Calculated properties

CdZnO2 [P3m1], +2% biaxial strain in the (0001) plane / DFT-PBEsol / mean atomic volume: 14.2 Å³ per atom
strontium magnesium tungstate [I4/m], ε_biax = -3% in the (001) plane / revPBE+SOC / mean atomic volume: 12.6 Å³ per atom
ZrTiO4 [Cmmm], -2.4% biaxial strain in the (100) plane / rigid-ion Morse (force field) / mean atomic volume: 11.3 Å³ per atom
β-tin / LAK / mean atomic volume: 30.0 Å³ per atom [experiment: volume = 27.05 Å³/atom (diffraction)]
CaCuAlSb2 [P3m1], -0.75% biaxial strain in the (0001) plane / SevenNet-0 (machine-learned potential) / mean atomic volume: 26.2 Å³ per atom
Hf3S4Se2 [P-3m1], P-3m1 order with 33% unlike pairs / PET-MAD-S 1.6+D3(BJ) (machine-learned potential) / mean atomic volume: 23.3 Å³ per atom
CaF2-type cobalt disilicide / SCAN / mean atomic volume: 12.5 Å³ per atom [experiment: volume = 12.87 Å³/atom (diffraction)]
beta-SbO2 [C2/c], -1.5% uniaxial strain along [100] / DFT-PBEsol / mean atomic volume: 12.7 Å³ per atom [experiment: unstrained SbO2 (C2/c): volume = 12.66 Å³/atom (diffraction)]
As6BGa5 [Pmm2] / PET-OMAD-S (machine-learned potential) / mean atomic volume: 21.0 Å³ per atom
ordered Na0.8Li0.2F [I4/mmm], ε_biax = -2% in the (001) plane / DFT-PBE / mean atomic volume: 11.9 Å³ per atom
Ge2SiC [P-6m2], at 4 GPa / DFT (LDA) / mean atomic volume: 16.2 Å³ per atom
ordered Ge0.8Si0.2 [Imma], ε_biax = -1.5% in the (001) plane / Tersoff (force field) / mean atomic volume: 21.7 Å³ per atom
CIn2S [P3m1], ε_biax = +2% in the (0001) plane / r2SCAN+D3(BJ) / mean atomic volume: 21.3 Å³ per atom
Y2Sc3N5 [R-3m] / SevenNet-l3i5 (machine-learned potential) / mean atomic volume: 12.8 Å³ per atom
CoZnO2 (cobalt zinc oxide) [P3m1], ε_biax = -1.2% in the (0001) plane / PET-OMat-S (machine-learned potential) / mean atomic volume: 12.2 Å³ per atom
CeNO4 [Cmcm], under uniaxial strain of -1.5% in the [100] direction / DFT-PBE / mean atomic volume: 16.9 Å³ per atom
BrPTe2Zn4 [Pmm2] / DFT-PBE / mean atomic volume: 27.4 Å³ per atom
lithium fluoride, pressure: 10 GPa / DFT-PBE / mean atomic volume: 7.6 Å³ per atom [experiment: LiF (Fm-3m) at ambient pressure: volume = 8.17 Å³/atom (diffraction)]
ordered Ge0.25Si0.75O2 [Cmmm] / DFT-PBE / mean atomic volume: 8.4 Å³ per atom
ScAu2FeO4 (scandium gold iron oxide) [C2/m], ε_biax = +0.5% in the (001) plane / SevenNet-0 (machine-learned potential) / mean atomic volume: 13.7 Å³ per atom
CuIn2 intermetallic [R3m] / DFT-PBE / mean atomic volume: 21.5 Å³ per atom
ordered Mg0.5Zn0.5 [Pmma] / CHGNet 0.3.0 (machine-learned potential) / mean atomic volume: 18.0 Å³ per atom
Nb6AlAs (niobium aluminum arsenide) [Pm-3] / PET-MAD-S 1.6 (machine-learned potential) / mean atomic volume: 17.3 Å³ per atom
ordered Cs0.5Rb0.5F [R-3m] / PET-MAD-S 1.6 (machine-learned potential) / mean atomic volume: 24.6 Å³ per atom